Calculated properties

| Crystal | Symmetry | Case | Functional | Remark | Result | measured |
|---|---|---|---|---|---|---|
| Pt2SSe3 | - | atomically thin sheet | r²SCAN | doubtful | ionization energy 6.3 eV | - |
| tungsten nitride WN2 | R-3m, no. 166 | - | HSE03 | - | elastic Debye temperature θD 376.4 K | - |
| silver cadmium aluminum sulfide AgCd2AlS4 | I-42m, no. 121 | - | PET-MAD-S 1.6+D3(BJ) (machine-learned potential) | - | atomic volume 23 Å³ per atom | - |
| Ag-Zn-Ga compound Ag2Zn3Ga3 | R32, no. 155 | - | r²SCAN | - | mean density of states in a window of roughly ±0.2 eV centred on EF 0.173 states/eV per atom | - |
| Ti-Ru-Cu compound TiRuCu | I4mm, no. 107 | - | GGA-PBEsol | - | c13 152.4 GPa; c33 249.1 GPa; c44 68.95 GPa; νH 0.341; speed of sound (longitudinal, polycrystalline) 5.745 km/s; S-wave velocity of the polycrystalline material 2.819 km/s | - |
| C6H12P2O8 | P-1 | - | rVV10 | - | enthalpy of formation -0.7 eV per atom | - |
| γ-glycine (C2H5NO2) | - | under an applied pressure of 4 GPa | PBEsol+D3(BJ) | - | calculated VBM–CBM gap 4.9 eV | C2H5NO2 (P31) at ambient pressure: optical gap 4.86 eV (UV-vis transmission) |
| PbSr2RhO5 | Immm | - | HSE06 | - | calculated VBM–CBM gap 0.0 eV | - |
| GeSi7 | Cm, no. 8 | (010) plane strained biaxially by -1.6% | GFN1-xTB (tight binding) | doubtful: the gap is so narrow that the bands may be inverted | harmonic mean of the directional hole effective masses 0.301 mₑ | - |
| NbOBrI2 | C2/m, no. 12 | - | DD-PBE0 | - | calculated VBM–CBM gap 1.5 eV | - |
| MnLaSbO6 | P312, no. 149 | - | mBEEF | - | harmonic mean of the directional hole effective masses 2.954 mₑ; maximum local spin moment 2.804 μB | - |
| Pd8Mg6SbAs | P2/m, no. 10 | - | MS-B86bl | doubtful: it includes the strain energy of another functional's geometry | enthalpy of formation -0.7 eV per atom | - |
| Au-Cu-Sn compound Au2CuSn4 | C2/m, no. 12 | (010) plane strained biaxially by +3% | PET-OMat-S (machine-learned potential) | - | atomic volume 24 Å³ per atom | - |
| Sc-Pt-Ag compound ScPt6Ag | P4/mmm, no. 123 | +1.6% biaxial strain in (001), no Poisson relaxation | HSE06 | - | calculated VBM–CBM gap 0.0 eV | - |
| Y-Co-Ni-Sn compound Y4CoNi3Sn2 | Cm, no. 8 | (010) plane strained biaxially by -1% | GGA-PBEsol | - | atomic volume 19 Å³ per atom | - |
| scandium phosphide ScP | P-6m2, no. 187 | +3% uniaxial strain parallel to [11-20] | CHGNet 0.3.0 (machine-learned potential) | - | E_strained − E_unstrained 4.896 meV atom⁻¹; σ (uniaxial, tension positive) 2.676 GPa | - |